DFT results

We ran r²SCAN on the (101̄0) face of CaMgS₂ [No. 166] (6.7 Å film) and found that its ionization potential is 5.29 eV.
When a two-dimensional crystal of rhombohedral MoS₂ (3 layers) is calculated with LDA (remark: doubtful), the ionization potential is 5.53 eV. Experiment gives MoS2 (2H monolayer, P63/mmc) an ionisation energy of 6.02 eV (monolayer, UPS).
We ran LDA on the (100) face of SiC [No. 12] (10.0 Å film) and found that its ionization potential is 4.46 eV. Measurements on SiC (cubic, F-43m) find an ionisation energy of 7 eV (photoemission threshold).
We ran LDA on the (11-20) surface of TiSiC2 [R3m] (4.8 Å film) and found that its ionization potential is 4.15 eV.
When the (112̄0) face of ordered Mg₀.₅Hg₀.₅Te [No. 160] (9.2 Å film) is calculated with LDA, the ionization potential is 5.56 eV.
We ran LDA on the (0001) face of β-Si₃N₄ [No. 176] (4.4 Å film) and found that its ionization potential is 6.11 eV.
We ran PBEsol on the (010) face of ZnCd₂Hg₃S₃Te₃ [No. 8] (19.5 Å film) and found that its ionization potential is 5.18 eV.
When a two-dimensional crystal of WMoS₃Se [No. 6] (2 layers) is calculated with PBE+D3(BJ) (remark: doubtful), the ionization potential is 5.62 eV.